First-principles data

When NiPt (P4/mmm) (on the lattice of RuPt) is calculated with DFT-HSE06, the density of states within about 0.2 eV of the Fermi energy is 0.402 states/eV per atom, the degree of spin polarisation around EF is -40.88 % and the largest single-site spin moment (m_max) is 1.324 Bohr magnetons. When unstrained Ni0.5Pt0.5 (alloy, Fm-3m) is measured, the ordered moment is 0.28 μB (for Ni, magnetic diffuse neutron scattering). When AgSc2In (P4/mmm) (on the lattice of MgSc2In) is calculated with DFT (LDA), the density of states within about 0.2 eV of the Fermi energy is 1.230 states/eV per atom and the mean Fermi velocity ⟨vF⟩ is 2.834 10⁵ m/s. We ran DFT (LDA) on monoclinic Sn₂ZrSe₆ (C2/m, #12) and found that its density of states within about 0.2 eV of the Fermi energy is 0.152 states/eV per atom. When Ta3NbCN3 (Pm) is calculated with DFT-r2SCAN, the density of states within about 0.2 eV of the Fermi energy is 0.411 states/eV per atom.